Formula	Space group	Case	Method	Remark	Result	expt.
tetragonal AlCoNi	I4mm	-	revTPSS	-	net magnetic moment μ 0.44 Bohr magnetons per atom	-
monoclinic Co2Cu3Ni6Ru4	C2/m	-0.75% uniaxial strain along [010]	hybrid DFT (HSE06)	doubtful	uniaxial normal stress (compression negative) -1.574 GPa	-
rhombohedral Al3Ga5Sb8	R3m	-	DFT (PBEsol)	-	E_f -0.11 eV atom⁻¹	-
monoclinic C14H8S2	P2_1/c	at 4 GPa	MGGAC	-	conduction-band effective mass 1.52 m_0	-
B2 CaO	-	-	AM05	-	average volume per atom 12.2 A^3/atom	CaO (Fm-3m): volume = 13.95 Å³/atom (298 K, diffraction)
monoclinic NbSSe3Te2Zr2	Cm	-	r2SCAN+D3(BJ)	-	average volume per atom 26.0 A^3/atom	-
monoclinic FeS2Se2W	C2/m	on the lattice of SnWS2Se2	hybrid DFT (HSE06)	doubtful	electron spin polarization in an energy window around EF 66.94 %	-
rhombohedral Ge3SSe4Sn2	R3m	+2.4% biaxial strain in the (10-10) plane, other dimensions held	hybrid DFT (HSE06)	-	theoretical direct band gap 0.671 eV; energy relative to the unstrained structure 6.701 meV atom⁻¹; average in-plane stress (σxx + σyy)/2 (tensile > 0) 1.797 GPa	-